Calculations on germanium dioxide (GeO₂) in I-4m2, No. 119 with r2SCAN meta-GGA (remark: signs depend on the cell's orientation) yield a r13^ion of 0.79 pm/V and a r51^ion of 0.46 pm/V.
With r2SCAN meta-GGA, we obtain for Cr₉O₂S₂₂Sr₆ in R-3, No. 148 (at 600 kelvin) (remark: metallic, and in good metals electrons carry most of the heat; the lattice part leaves out scattering by electrons, so may be too high) an intragrain lattice thermal conductivity along a for a grain size of 100 nm of 0.71 W m-1 K-1, a lattice thermal conductivity along the b axis within a single 100 nm grain of 0.71 W m-1 K-1 and a c-axis κph within one 100 nm crystallite of 0.48 W m-1 K-1.
Calculations on GeI₆Mg₂ in P-31m, No. 162 (at 300 kelvin) with r2SCAN+rVV10 yield a median vg (heat carriers, lowest-κ direction) of 1.1 km s⁻¹ and a κ-weighted median phonon lifetime for transport along the least conductive direction of 26 ps.
Measurements on FeIn2S4 (Fd-3m) find a thermal conductivity of 3.6 W/(m K) (polycrystal, 98% dense, 300 K, PPMS thermal transport option and laser flash). Calculations on FeIn2S4 in I-42m (at 300 K) with r2SCAN+rVV10 yield a phonon thermal conductivity of 7.9 W m-1 K-1, a κ_lat without phonon-isotope scattering of 7.9 W m-1 K-1, a lattice thermal conductivity including grain-boundary scattering (100 nm grains) of 4.0 W m-1 K-1, a thermal diffusivity due to phonons of 5.1 mm²/s, a constant-volume volumetric heat capacity ρc_v of 1.56 MJ/(m³ K) and a heat-capacity-weighted relative anharmonic linewidth (% of phonon frequency) of 1.2.
Calculations on Ca₅O₁₅Ta₄ in P-3c1, No. 165 with r2SCAN meta-GGA yield a static k value of 33.9.
Calculations on AlLa₃S₇Zn in P6₃, No. 173 with r2SCAN meta-GGA yield a single-crystal elastic constant C11 of 112 GPa, a single-crystal elastic constant C12 of 34.8 GPa, a single-crystal elastic constant C13 of 47.7 GPa, a single-crystal elastic constant C33 of 63.1 GPa and a single-crystal elastic constant C44 of 32.8 GPa.
Calculations on NiPTa in Pnma, No. 62 with r2SCAN + SOC (remark: The undoped crystal's own electrons and holes change the coefficient by 10 μV/K or more up to 10²¹ per cm³ at 300 K, up to 10²¹ at 600 K and up to 10²¹ at 900 K, and the second set's often at heavier doping and lower temperature too. Those values hang on the overlap, and on giving electrons and holes the same relaxation time. r2SCAN can close a real gap. HSE06 gives these bands no gap) yield a Seebeck coefficient at zero doping and 300 K with 1/τ(E) ∝ DOS(E) of -14 uV/K, a Seebeck coefficient at zero doping and 600 K with 1/τ(E) ∝ DOS(E) of -15 uV/K and a Seebeck coefficient at zero doping and 900 K with 1/τ(E) ∝ DOS(E) of -11 uV/K.
Calculations on Cl₅LiYb₂ in C2/c, No. 15 with r2SCAN meta-GGA yield a frequency of the highest phonon mode of 340 cm⁻¹, a highest LO phonon frequency at Γ of 340 cm⁻¹, a centroid of the phonon DOS of 151 cm⁻¹, a Debye temperature ΘD based on the mean phonon frequency ⟨ω⟩ of 290 K, a largest phonon DOS gap of 39 cm⁻¹ and a ZPE of 28.1 meV/atom.